Calculated properties

KAgO (Ibam) by r2SCAN+rVV10 → cell volume per atom 19 A^3/atom [lab value: KAgO (I-4m2): volume 22.20 Å³/atom (diffraction)]
RhTaP (Pnma) by optB86b-vdW → cell volume per atom 14 A^3/atom
Mg₂Li₂PN (R-3m) by r2SCAN+rVV10 → cell volume per atom 14 A^3/atom
AuI₂Br (I4/mcm) by r2SCAN+rVV10 → cell volume per atom 36 A^3/atom
Be₂IrRh (Fm-3m) by DFT (r2SCAN) → cell volume per atom 11 A^3/atom
Hg₉Ag₂Sb₄I₈ (P-4) by DFT (r2SCAN) → cell volume per atom 39 A^3/atom
OsSr₂H₆ (Fm-3m) by r2SCAN+rVV10 → cell volume per atom 12 A^3/atom
Rb2NaAs (Cmcm) by hybrid DFT (HSE06) → cell volume per atom 38 A^3/atom
LiB₂CN (Pbcm) by r2SCAN+rVV10 → cell volume per atom 9 A^3/atom
Re₅C₂ (P-3m1), spin-unpolarized by DFT (r2SCAN) → cell volume per atom 12 A^3/atom
K3In5Se8 (P422) by r2SCAN+rVV10 → cell volume per atom 28 A^3/atom
ScHoB₄ (P6/mmm) by DFT (r2SCAN) → cell volume per atom 11 A^3/atom
Pt3SnP (P4mm) by DFT-PBEsol → cell volume per atom 18 A^3/atom
Hg₂SeS (R3m) by HSE06+D3 → cell volume per atom 27 A^3/atom
BaRaNH (R-3m) by r2SCAN+rVV10 → cell volume per atom 24 A^3/atom
Au₄BaK (P6/mmm) by DFT (r2SCAN) → cell volume per atom 28 A^3/atom
YAc2CoO6 (R-3) by r2SCAN+U → cell volume per atom 14 A^3/atom
Li4P2S6 (P-31m) by hybrid DFT (HSE06) → cell volume per atom 17 A^3/atom [lab value: Li4P2S6 (P321): volume 17.53 Å³/atom (298 K, diffraction)]
HgRbSb (P6₃/mmc) by optB86b-vdW → cell volume per atom 37 A^3/atom
GaZr₂ (P6₃/mmc) by DFT (r2SCAN) → cell volume per atom 20 A^3/atom [lab value: GaZr2 (I4/mcm): volume 20.39 Å³/atom (diffraction)]
ScHO (P2₁/c) by r2SCAN+D4 → cell volume per atom 11 A^3/atom
Ga₂SrH₂ (P-3m1) by DFT (r2SCAN) → cell volume per atom 16 A^3/atom [lab value: volume 15.71 Å³/atom (diffraction)]
CsW4S8 (P-1) by DFT (r2SCAN) → cell volume per atom 25 A^3/atom
Pt₂LuSi (Pnma) by DFT (r2SCAN) → cell volume per atom 17 A^3/atom
NiAs-type PdTe by DFT-PBE → cell volume per atom 22 A^3/atom [lab value: volume 21.17 Å³/atom (diffraction)]
Hf2ZrZnN (Cmcm) by r2SCAN+rVV10 → cell volume per atom 16 A^3/atom
Pt₆Si (P4/mmm) by DFT (r2SCAN) → cell volume per atom 15 A^3/atom
ZrBaSe₃ (Cmc2₁) by r2SCAN+rVV10 → cell volume per atom 28 A^3/atom
Co2Be3 (R-3m) by DFT (r2SCAN) → cell volume per atom 9 A^3/atom
pseudowollastonite-type SrGeO₃ by DFT (r2SCAN) → cell volume per atom 16 A^3/atom [lab value: volume 15.91 Å³/atom (293 K, diffraction)]
SnCsBr₂Cl (P4/mmm) by r2SCAN+rVV10 → cell volume per atom 37 A^3/atom
K₂NbO₄H (Cm) by DFT (r2SCAN) → cell volume per atom 13 A^3/atom